Calculations on the nitrogen–antimony neutral-atom pair in isolation (lowest electronic state found, unrestricted calculation) with scalar-relativistic r2SCAN yield a number of spin-up minus spin-down electrons with the atoms 1.6 Å apart of 0.00 and a number of spin-up minus spin-down electrons with the atoms 1.8 Å apart of 0.00.
Calculations on CaSi (Cmcm) (0.2 at.% excess Si) with r2SCAN + transition-state theory with r2SCAN vibrations (remark: this method missed its lab check on diffusion in compounds; a lower path may exist; uses lower magnetic states in which it wasn't relaxed) yield an Arrhenius activation energy of the b-axis net-transport diffusion coefficient (not the tracer one) of Ca at 300 °C of 0.99 eV, a log10 D_Ca (cm²/s) at 100 °C, ∥ b, net transport, not tracer of -18.5, a log10 D_Ca (cm²/s) at 300 °C, ∥ b, net transport, not tracer of -13.8, a log10 D_Ca (cm²/s) at 400 °C, ∥ b, net transport, not tracer of -12.5, a D<sub>0</sub>,b(Ca), net-transport diffusion coefficient, not tracer of 7e-06 cm²/s and an activation volume of the non-tracer, net-transport diffusivity of Ca in the [010] direction of 1.06 atomic volumes.
Calculations on Pd<sub>2</sub>As (Cmc2<sub>1</sub>) (b > c > a) with r²SCAN yield a lattice parameter a of 3.394 angstrom, a lattice parameter b of 16.852 angstrom and a c lattice constant of 6.570 angstrom. Experiment gives Pd2As (Cmc21) a = 3.245, b = 16.844, c = 6.576 Å (on the paper's own axes).
Calculations on Dy-doped wurtzite GaN with Dy on 25% of cation sites (fully relaxed, single Ga<sub>36</sub>Dy<sub>12</sub>N<sub>48</sub> SQS) with GGA-PBEsol (remark: the same calculation in r2SCAN+rVV10 missed its lab check) yield an ε<sub>∞</sub> perpendicular to c of 6.49 and an extraordinary component of the high-frequency dielectric tensor, E ∥ c of 6.60.
Calculations on a surface Zr atom (bonded to 6 O, and to N of the adsorbate; 1.1 Å below the adsorbate-free surface's top heavy atom) beside intact adsorbed aniline on bare monoclinic ZrO2(-111) (coverage 0.75 per nm²) with r2SCAN ΔSCF on r2SCAN+rVV10 geometries (remark: its lab check passed, but had no case like this; less sure for a transition metal in a compound) yield a Zr 3d5/2 BE shift from the substrate signal of 0.09 eV, an initial-state Zr 3d5/2 chemical shift referenced to the substrate signal of 0.10 eV and a ΔBE_final(Zr 3d5/2) vs. substrate peak of -0.01 eV.
Calculations on wurtzite AlN co-doped with Mg (16.7% of cation sites) and Ta (8.33% of cation sites) ((0001) film, in-plane biaxial strain +3%, a single quasi-random Al<sub>36</sub>Mg<sub>8</sub>Ta<sub>4</sub>N<sub>48</sub> configuration) with r2SCAN+rVV10 yield an effective CN of Al of 3.9, a mean bond length at Al sites of 1.917 angstrom, an effective CN of Mg of 4.0, a mean bond length at Mg sites of 2.082 angstrom, an effective CN of Ta of 3.9 and a mean bond length at Ta sites of 1.960 angstrom.
Calculations on fcc Cu(111) leads across roughly 5 Å of liquid-quenched TaN (energy minimum of 3 small configurations, bottom-up stacking, close-packed rows parallel, lead orientations aligned) with r²SCAN (remark: a learned potential made the glass; the film has reacted with the leads) yield a Bader charge transfer per unit area, bottom Cu (positive when this Cu donates electrons) of -2.6 e/nm², a net sheet charge density of the TaN (Bader partitioning) of 2.5 e/nm² and a net Bader charge of the upper Cu normalised to interface area of 0.1 e/nm².
Calculations on the gas-phase reaction InCl3(py) → InCl3 + pyridine (py: pyridine) with ωB97M(2)//PBE0-D3(BJ) (remark: this method missed its lab check) yield a reaction enthalpy for bond cleavage at 298 K of 140.0 kJ mol⁻¹.
With r2SCAN on HSE06 geometries, we obtain for the (F<sub>O</sub> + Vac<sub>Al</sub>) complex in α-Al<sub>2</sub>O<sub>3</sub> (R-3c) (charge -1, spin 1/2, about C1 symmetry, nucleus: Al with 6 O at 1.83 to 1.99 Å, 1.93 Å from the atom with the most spin) an aluminum-27 nuclear quadrupole coupling eQV_zz/h of 3.07 MHz and a spin density integrated over the atom's Voronoi cell of -0.005 electrons.
With RPBE//r2SCAN+rVV10, we obtain for the reaction C3H8(g) → CH(CH3)2* + H* (dissociative adsorption) at two neighbouring atoms of a step's edge (bare Si and bare Si) on H-covered 4H-SiC(000-1) with bilayer steps, apart from the reacting sites (periodic surface cell, 2.62 nm²) (remark: not checked against measurements; a structure isn't fully relaxed; its electronic state is in doubt) an adsorption energy before reaction (negative if bound) of 0.17 eV and a reaction energy relative to the separated reactants of -1.39 eV.
With ωB97M-V//ωB97X-D3(BJ), we obtain for gaseous Mo(NtBu)F2 (name: (tert-butylimido)difluoromolybdenum) (remark: the singlet is spin-contaminated, so the true gap may differ much) a ΔE<sub>elec</sub>(singlet − triplet) of 0.16 eV.
With ωB97X-D3(BJ), we obtain for the gas-phase protolysis RuCp2 + HCOOH → Ru(HCOO)Cp + CpH a first reactant's reacting Ru–C bond length of 2.17 angstrom, a MBO of the reacting Ru–C bond in reactant 1 of 2.44, a first reactant's Hirshfeld charge on ruthenium of 0.30 e, a length of the reacting H–O bond in the second reactant of 0.97 angstrom and a Mayer bond order in reactant 2 of the H–O bond involved in the reaction of 0.95.
With scalar-relativistic r2SCAN, we obtain for an isolated pair of neutral O and Rh atoms (lowest electronic state found, head-on collision, by centre-of-mass energy) (remark: not checked against measurements) a r<sub>min</sub> at 1 eV of 1.326 angstrom, a r<sub>min</sub> at 3 eV of 1.285 angstrom, a r<sub>min</sub> at 10 eV of 1.185 angstrom, a r<sub>min</sub> at 30 eV of 1.034 angstrom, a r<sub>min</sub> at 100 eV of 0.827 angstrom and a r<sub>min</sub> at 300 eV of 0.643 angstrom.
With RPBE + transition-state theory with r2SCAN vibrations, we obtain for the Al adatom on Al-terminated D023 Al3Zr(110) (unreconstructed, termination with the lowest surface energy) (remark: the same calculation in r2SCAN missed its lab check on pure metals' adatoms) a log10 of the defect diffusivity perpendicular to [-110] in cm²/s at 300 °C of -10.8, a decimal logarithm of the thickness-weighted surface mass diffusivity δD in cm³/s at 100 °C, across [-110], in the stoichiometric crystal of -27.6, a decimal logarithm of the thickness-weighted surface mass diffusivity δD in cm³/s at 300 °C, across [-110], in the stoichiometric crystal of -20.9 and a decimal logarithm of the thickness-weighted surface mass diffusivity δD in cm³/s at 400 °C, across [-110], in the stoichiometric crystal of -19.1.
With harmonic transition-state theory on RPBE//rev-vdW-DF2, we obtain for RuO<sub>4</sub>* → RuO<sub>3</sub>* + O* on Ru(0001) precovered with 5.9 O/nm² (cell cross-section 1.02 nm^2) (remark: a bond is so stretched that an adsorbate may be little more than its pieces; an adsorbed state may be short-lived; a ligand has nearly left the adsorbed molecule; no saddle was found on the path; may be too fast, as any rise to the separated fragments isn't counted) a base-10 logarithm of the forward reaction rate constant in s⁻¹ at 200 °C of 13.0, a base-10 logarithm of the forward reaction rate constant in s⁻¹ at 300 °C of 13.1 and a base-10 logarithm of the forward reaction rate constant in s⁻¹ at 400 °C of 13.1.
With LAK on r2SCAN geometries, we obtain for an In atom (with a share of the trapped electrons; neighbours O at 2.08, 2.09, 2.14 and 2.14 Å; H at 1.98 Å; nearest metal Zn at 3.11 Å; 1.98 Å from the defect) at an O vacancy holding one H (charge -1; as H on metal; the missing O was bonded to 3 In and 1 Zn; nearest metals In at 1.7 Å, In at 2.1 Å, In at 2.5 Å, In at 2.7 Å and Zn at 3.7 Å) in amorphous 3:1:2 indium-gallium-zinc oxide (remark: such values missed their lab check, which had only other elements; a learned potential made the glass; it may ionize in a larger cell; metals trap two of the electrons, and in HSE06 such forms are almost never as stable as charge +1) a nuclear quadrupole interaction constant C_Q(¹¹⁵In) of -134 MHz and an electric field gradient asymmetry parameter of 0.51.